Computed values

| formula | symmetry | case | method | result | lab value |
|---|---|---|---|---|---|
| α-AgGaO2 | R-3m | Br substituting for O, 7.14% Br | PBEsol | calculated widest gap near the Fermi level 0.415 eV; calculated gap between filled and empty levels 0.000 eV | undoped AgGaO2 (3-layer polytype, R-3m): band gap = 2.5 eV (powder, diffuse reflectance) |
| AlB$_5$N$_6$ | P3m1, no. 156 | silicon replacing boron (site 3 of 5), doped with 5% silicon | HSE06 | calculated widest gap near the Fermi level 1.528 eV; calculated gap between filled and empty levels 1.159 eV; net spin moment of the cell 1 μB; largest spin moment on one atom 0.097 μB | - |
| MnTiF$_6$ (manganese titanium fluoride) | Fm$\bar{3}$m, no. 225 | - | DD-r2SCANH | calculated widest gap near the Fermi level 6.158 eV; calculated gap between filled and empty levels 6.158 eV; largest spin moment on one atom 4.500 μB | - |
| MgTl$_2$ZnF$_6$ (magnesium thallium zinc fluoride) | P4/mmm, no. 123 | indium replacing thallium, doped with 12.5% indium | PBEsol | calculated widest gap near the Fermi level 2.828 eV; calculated gap between filled and empty levels 2.828 eV | - |